First-principles data

1. LuPdIn (P-62m): DFT-PBE calculated energy band gap 0.00 eV
2. AlIn$_2$P$_3$ (P$\bar{3}$m1, trigonal): PET-OMat-S (machine-learned potential) ΔH$_f$ -0.08 eV/atom
3. Ge$_3$Pb (C2/m, monoclinic): PET-OMat-S (machine-learned potential) G$_{VRH}$ 23.35 GPa, Young's modulus (Voigt–Reuss–Hill average) 59.80 GPa, Poisson's ratio (Voigt–Reuss–Hill average) 0.281, longitudinal wave velocity of the polycrystalline aggregate 3.517 km s⁻¹, transverse wave speed c$_T$ in a polycrystalline solid 1.941 km s⁻¹, θ$_D$ from the mean sound velocity 210.9 K
4. HgS$_2$SeZn$_2$ (P3m1, trigonal): DFT-PBEsol (remark: doubtful) G$_{VRH}$ 20.76 GPa, Young's modulus (Voigt–Reuss–Hill average) 56.25 GPa, elastic constant C$_{11}$ 94.48 GPa, elastic constant C$_{12}$ 46.49 GPa, elastic constant C$_{13}$ 45.11 GPa, elastic constant C$_{33}$ 122.8 GPa
5. GeHfN$_8$Si$_4$ (R3m, rhombohedral): HSE06@PBE calculated smallest direct gap 2.733 eV
6. Ni (Fm$\bar{3}$m, cubic), at 4.5 GPa: DFT (LDA) net magnetic moment μ 0.60 μB per atom; vs observed: Ni (fcc, Fm-3m) at ambient pressure: saturation moment per atom 0.62 μB
7. Mo$_2$Si$_6$W (C222, orthorhombic), (010)-plane biaxial strain: +1%: rSCAN atomic volume 13.5 Å³ per atom
8. Mo3S4Se2, sheet: DFT-PBE (remark: doubtful) EA 4.15 eV
9. OSe$_3$Zn$_4$ (R3m, rhombohedral): MACE-MPA-0+D3(BJ) (machine-learned potential) (remark: without LO-TO splitting) top zone-centre optical mode 495 cm^-1
10. O$_6$Pb$_2$SnZr (Pmm2, orthorhombic): DFT-PBEsol calculated energy band gap 2.29 eV
11. O$_8$PbSiZr$_2$ (I$\bar{4}$, tetragonal): DFT-HSE06 calculated smallest direct gap 3.573 eV
12. LuBa2Cu3O6 (P4/mmm), -2.4% biaxial strain in the (001) plane: PET-MAD-S 1.6 (machine-learned potential) atomic volume 14.2 Å³ per atom; vs observed: unstrained LuBa2Cu3O6 (P4/mmm): volume 14.55 Å³/atom (diffraction)
13. O$_3$SrTi (Amm2, orthorhombic): GW (G0W0@PBE) calculated smallest direct gap 3.809 eV; vs observed: O3SrTi (perovskite, Pm-3m): smallest direct gap 3.75 eV (ellipsometry)
14. VSiCSn (Pmm2): DFT-PBE (remark: not the ground state) calculated energy band gap 0.00 eV
15. cubic BiF$_3$: DFT-PBEsol CBM effective mass 0.53 m_0
16. GeNiPdSi (Pmn2$_1$, orthorhombic), (001)-plane biaxial strain: +4.5%: TPSS atomic volume 14.6 Å³ per atom
17. Co$_3$Li$_4$O$_8$Ta (R$\bar{3}$m, rhombohedral), -3% strain applied along the [0001] axis: CHGNet 0.3.0+D3(BJ) (machine-learned potential) energy relative to the unstrained structure 2.452 meV atom⁻¹, applied uniaxial stress (σ > 0 for tension) -2.893 GPa
18. C (Fd$\bar{3}$m, cubic): PBE0@PBE calculated energy band gap 5.93 eV; vs observed: band gap 5.48 eV (diamond, 298 K)
19. ordered Al$_{0.5}$Ga$_{0.5}$As (Pm, monoclinic): DFT-PBEsol mean Al-site bond distance (CN = 4) 2.457 Å
20. C$_2$GaV (Cm, monoclinic), +4.5% biaxial (001) strain at constant perpendicular cell length: DFT-PBEsol energy relative to the unstrained structure 53.38 meV atom⁻¹, mean biaxial stress (tension positive) 14.67 GPa
21. Cu2Ni3Sn2 (Cm), -1.2% biaxial strain in the (100) plane: PET-OMAD-S (machine-learned potential) energy relative to the unstrained structure 0.903 meV atom⁻¹, mean biaxial stress (tension positive) -0.795 GPa
22. Nb$_2$O$_6$PbSr (P4/mmm, tetragonal): DFT-PBEsol ΔH$_f$ -2.49 eV/atom
23. LuTaO4 (I-4m2): DFT-PBE reciprocal of the direction-averaged inverse hole effective mass 2.946 m_0
24. TaC (P63/mmc): r2SCAN+rVV10 (remark: doubtful) Fermi-surface average of v$_F$ 6.232 10⁵ m/s